Calculated properties

Task: estimate the DFT (PBE) result for Lu8CoIn3 (P63mc).
Answer: ΔH_f -0.4 eV per atom

Q: What does DFT (PBE) give for cubic perovskite CsPbF₃?
A: The conduction-band effective mass is 0.45 m_e.

Q: What does AM05 give for a 2D sheet of ZrSnSe₄ (in the unit cell of ZrSnS₄)?
A: The D(E) averaged from about 0.2 eV below to about 0.2 eV above E_F is 0.208 states/eV per atom.

Task: estimate the DFT (PBEsol) result for ZrTaMn (Imma) (-1% biaxial strain in the (010) plane).
Answer: theoretical band gap 0.0 eV

Task: estimate the PET-MAD-S 1.6 (machine-learned potential) result for Sn₂Pb₃SeTe₄ (Cm).
Answer: ΔH_f -0.4 eV per atom

Q: What does DFT (r2SCAN) give for 21R-SiC (R3m) ((112̄0) plane strained biaxially by +1.5%)?
A: The orientationally averaged effective hole mass (harmonic average) is 0.629 m_e.
Measurements on unstrained SiC (phase not stated) find a hole mass of 1 m_e (mean value).

Q: What does DFT (PBEsol) give for MgHgSeTe (Pmm2)?
A: The cell volume per atom is 31 Å³/atom.

Task: estimate the DFT (PBEsol) result for TaTe₄ (P4/mcc) ((001) plane strained biaxially by -2.4%).
Answer: theoretical band gap 0.0 eV
As measured, unstrained TaTe4 (P4/mcc) has a band gap of 0 eV (metallic, no gap).

Task: estimate the DFT (PBE) result for CaZrO₃ (R3̄).
Answer: ΔH_f -3.3 eV per atom
When CaZrO3 (Pnma) is measured, the formation enthalpy is -1767 kJ/mol (298 K, Kubaschewski's thermochemical tables).

Q: What does HSE06@PBE give for Sn₃GeO₄ (Cm) (uniaxial strain ε = -1% along [001])?
A: The theoretical band gap is 0.9 eV.

Task: estimate the DFT (PBEsol) result for NaCl-type NaI ((111) biaxial strain, ε_∥ = +1%, ε_⊥ = 0).
Answer: orientationally averaged effective hole mass (harmonic average) 0.755 m_e, E(ε) − E(0) 0.737 meV/atom and mean biaxial stress (tension positive) 0.367 GPa

Q: What does DFT (PBEsol) give for Al₃GaSb₂As₂ (Cmm2) ((001) plane strained biaxially by +1.2%)?
A: The lattice parameter along the a axis is 8.463 Å, the b-axis lattice constant is 8.465 Å, the c-axis length is 5.853 Å, the mass per unit volume is 4.309 g/cm3, the average nearest-neighbor distance is 2.539 Å and the smallest first-neighbour distance of antimony is 2.625 Å.

Task: estimate the DFT (PBEsol) result for Cs₄V₂S₅ (Cm) ((010) biaxial strain, ε_∥ = -2.4%, ε_⊥ = 0) (remark: doubtful).
Answer: D(E) averaged from about 0.4 eV below to about 0.4 eV above E_F 0.360 states/eV per atom and DOS spin polarization near E_F 90.56 %

Q: What does DFT (PBEsol) give for SbNbO₄ (Pnna)?
A: The structural energy difference relative to the P21/c form is -30.83 meV/atom.

Q: What does DFT (PBE) give for SrCaTiZrO₆ (F4̄3m)?
A: The cell volume per atom is 13 Å³/atom.

Q: What does DFT (PBE) give for CaMnSO₂ (P4/mmm) (at a pressure of 6 GPa)?
A: The net magnetization is 0.0 μB per atom.